Simulation summary

## Ni2AuAg [Fm-3m]
DFT-PBEsol results
elastic constant C12: 172.3 GPa
elastic constant C44: 110.0 GPa
largest spin moment on one atom: 0.206 μB
Poisson's ratio (Hill average): 0.387

## Mn2PdGe [P4/mmm]
DFT-PBEsol results
elastic constant C12: 134.8 GPa
elastic constant C13: 94.82 GPa
elastic constant C33: 215.6 GPa
elastic constant C44: 85.35 GPa
largest spin moment on one atom: 2.715 μB
Poisson's ratio (Hill average): 0.299

## FePd3 [I4/mmm]
DFT-PBEsol results
elastic constant C12: 176.0 GPa
elastic constant C13: 170.5 GPa
elastic constant C33: 264.5 GPa
elastic constant C44: 106.8 GPa
largest spin moment on one atom: 3.270 μB
Poisson's ratio (Hill average): 0.336
experimental value: FePd3 (Pm-3m): ordered moment = 3 μB (for Fe, neutron diffraction)

## MnNiSe2 [P-4m2]
r2SCAN+rVV10 results
remark: doubtful: it relaxed to a cell whose proportions differ from the given one's by over 8%
elastic constant C12: 32.09 GPa
elastic constant C13: 16.09 GPa
elastic constant C33: 28.14 GPa
elastic constant C44: 11.32 GPa
largest spin moment on one atom: 3.898 μB
Poisson's ratio (Hill average): 0.318

## MnFe2Ni [R-3m]
DFT-PBEsol results
remark: doubtful
elastic constant C12: 136.4 GPa
elastic constant C13: 85.72 GPa
elastic constant C33: 470.3 GPa
elastic constant C44: 112.3 GPa
largest spin moment on one atom: 1.368 μB
Poisson's ratio (Hill average): 0.244

## L12 Ni3Pd
DFT-PBEsol results
elastic constant C12: 175.9 GPa
elastic constant C44: 128.9 GPa
largest spin moment on one atom: 0.710 μB
Poisson's ratio (Hill average): 0.307
longitudinal speed of sound in a polycrystal: 5.820 km/s
transverse speed of sound in a polycrystal: 3.068 km/s

## Eu2GaAl [R3m]
r2SCAN+D3(BJ) results
remark: doubtful: it relaxed to a cell whose proportions differ from the given one's by over 8%
elastic constant C12: 17.14 GPa
elastic constant C13: 17.11 GPa
elastic constant C33: 24.28 GPa
elastic constant C44: 17.84 GPa
largest spin moment on one atom: 7.157 μB
Poisson's ratio (Hill average): 0.204

## MnCoPtAl [F-43m]
DFT-PBEsol results
elastic constant C12: 173.1 GPa
elastic constant C44: 125.4 GPa
largest spin moment on one atom: 3.386 μB
Poisson's ratio (Hill average): 0.319
longitudinal speed of sound in a polycrystal: 5.402 km/s
transverse speed of sound in a polycrystal: 2.784 km/s

## MoRh2Al [I4/mmm]
DFT-PBEsol results
elastic constant C12: 216.5 GPa
elastic constant C13: 218.0 GPa
elastic constant C33: 337.0 GPa
elastic constant C44: 94.43 GPa
largest spin moment on one atom: 0.139 μB
Drude plasma energy (mean over directions): 4.457 eV

## VPd2Pt [P4/mmm]
DFT-PBEsol results
elastic constant C12: 192.9 GPa
elastic constant C13: 181.7 GPa
elastic constant C33: 331.6 GPa
elastic constant C44: 141.1 GPa
largest spin moment on one atom: 1.324 μB
Poisson's ratio (Hill average): 0.302

## WRuCo2 [I-4m2]
DFT-PBEsol results
elastic constant C12: 243.7 GPa
elastic constant C13: 234.5 GPa
elastic constant C33: 396.4 GPa
elastic constant C44: 169.3 GPa
largest spin moment on one atom: 0.895 μB
Poisson's ratio (Hill average): 0.303

## FeCoSi2 [P4/mmm]
DFT-PBEsol results
elastic constant C12: 164.9 GPa
elastic constant C13: 220.0 GPa
elastic constant C33: 316.5 GPa
elastic constant C44: 84.57 GPa
largest spin moment on one atom: 0.542 μB
Poisson's ratio (Hill average): 0.369